[DFT (LDA)] KAgZn2F6 in P4/mmm: calculated band gap = 2.21 eV
[DFT (r2SCAN)] Pb2MgCdSn2Se6 in C2, biaxially strained by -0.5% in the (010) plane: strain energy = 0.460 meV per atom, mean biaxial stress (tension positive) = -0.508 GPa
[DFT (PBEsol)] TaCoNi2Al4 in P4/mmm: formation enthalpy = -0.43 eV per atom
[PET-OMat-S (machine-learned potential)] Ga6AlN3P4 in R3m: bulk modulus = 93 GPa
[MACE-MPA-0 (machine-learned potential)] HfZr2CrC4 in P1, Cm order: energy relative to the C2/m ordering = 5.779 meV per atom
[hybrid DFT (HSE06)] Ag3InAl2Se6 in I-4, at 2 GPa: calculated minimum direct energy gap = 1.877 eV
[r2SCAN+rVV10] LaClAt2 in R3m: V/N = 39.4 Å³ per atom
[hybrid DFT (HSE06)] Hf3Ti3CoSeS in P-6, biaxially strained by +1.6% in the (0001) plane: V/N = 16.6 Å³ per atom
[hybrid DFT (HSE06)] ScIn3AlN5 in Imm2: speed of sound (shear waves, polycrystal) = 3.306 km/s, Θ_D (elastic) = 456.3 K
[hybrid DFT (HSE06)] Lu2Si2O7 in C2/m, [001]–[010] shear strain: +3.38% (remark: doubtful): m_h* (harmonic average over directions) = 2.489 m_e
[r2SCAN+D3(BJ)] CrSeSO8 in Cm: maximum local spin moment = 2.242 Bohr magnetons
[SevenNet-0 (machine-learned potential)] ScMnPt2 in P4/mmm, biaxially strained by -2.4% in the (001) plane: strain energy = 6.431 meV per atom, mean biaxial stress (tension positive) = -2.944 GPa
[vdW-DF3-opt2] Ti4CoNi3 in P-1, P-1 configuration, 50% heteroatomic pairs (remark: doubtful: it includes the strain energy of another functional's geometry): total energy minus that of the Cm configuration in which 50% of pairs are unlike = -2.660 meV per atom
[mBJ] PbO in Amm2: calculated minimum direct energy gap = 2.456 eV; vs experiment: PbO (P4/nmm): smallest direct gap = 2.84 eV (300 K, optical absorption)
[DFT (r2SCAN)] Ga7As6Sb in R3m, biaxially strained by +3% in the (0001) plane: unit-cell parameter a = 4.178 Å, lattice parameter c = 68.72 Å, calculated density = 5.080 g cm⁻³, mean NN distance = 2.473 Å, shortest bond length from As to its first coordination sphere = 2.451 Å, distance from arsenic to the furthest atom in its first coordination sphere = 2.529 Å
[MS-PBEl] Hf2VC2N in Imm2: mean density of states in a window of roughly ±0.2 eV centred on E_F = 0.390 states/eV per atom
[MACE-MPA-0 (machine-learned potential)] NbMoPt6 in P4/mmm: elastic tensor component C44 = 102.3 GPa, VRH Poisson's ratio = 0.344, longitudinal wave speed c_L in a polycrystal = 4.639 km/s, speed of sound (shear waves, polycrystal) = 2.262 km/s, Θ_D (elastic) = 301.1 K
[HSE06+D3] C4H5N3O2 in P1, uniaxially strained by +3% along [100]: unit-cell parameter a = 4.133 Å, unit-cell parameter b = 5.686 Å, lattice parameter c = 5.905 Å, calculated density = 1.577 g cm⁻³, mean NN distance = 1.169 Å, shortest bond length from N to its first coordination sphere = 1.227 Å; vs experiment: C4H5N3O2 (P1): a = 3.898, b = 5.723, c = 6.267 Å (single crystal, 104.8 K, single-crystal X-ray diffraction, on the paper's own axes)
[DFT (r2SCAN)] Co2Cu3 in R-3m: V/N = 11.2 Å³ per atom
[DFT (PBEsol)] TaNb3As4Se4 in C2, pressure: 10 GPa: V/N = 17.1 Å³ per atom
[DFT (PBEsol)] Na2CuSbS4 in Amm2: V/N = 24.8 Å³ per atom
[DFT (r2SCAN)] KTlCdSiS4 in I222: m_h* (harmonic average over directions) = 1.382 m_e
[PET-OMAD-S (machine-learned potential)] CaCu2O3 in Pmmn, uniaxially strained by -3% along [100]: V/N = 12.0 Å³ per atom
[hybrid DFT (HSE06)] Ba2IrO4 in I4/mmm: V/N = 15.1 Å³ per atom
[vdW-DF3-opt1] V2Ir3Hg in P4/mmm: mean density of states in a window of roughly ±0.2 eV centred on E_F = 0.963 states/eV per atom
[HSE03] FeCo9Pt2 in P3m1 (remark: doubtful: the cell isn't fully relaxed): magnetization M = 1.82 Bohr magnetons per atom
[DFT (r2SCAN)] ordered Sn0.5625Si0.4375 in P3m1, pressure: 6 GPa: V/N = 25.7 Å³ per atom
[DD-RSH-CAM] K2BaTa2O7 in I4/mmm: calculated band gap = 5.08 eV
[r2SCAN+rVV10] AsSb2Se4 in R-3m: formation enthalpy = -0.11 eV per atom
[HSE06+D3(BJ)] VOF2 in Imm2, spins 90° spiral: calculated band gap = 3.57 eV
[SevenNet-0 (machine-learned potential)] Sc4CGa2 in I4/mmm: isotropic shear modulus μ (Hill approximation) = 17.33 GPa, Hill-averaged Young's modulus = 47.88 GPa, elastic tensor component C11 = 147.4 GPa, elastic tensor component C12 = 28.08 GPa, elastic tensor component C13 = 37.63 GPa, elastic tensor component C33 = 106.6 GPa
[DFT (LDA)] TiPtIn in P63/mmc: mean density of states in a window of roughly ±0.2 eV centred on E_F = 0.660 states/eV per atom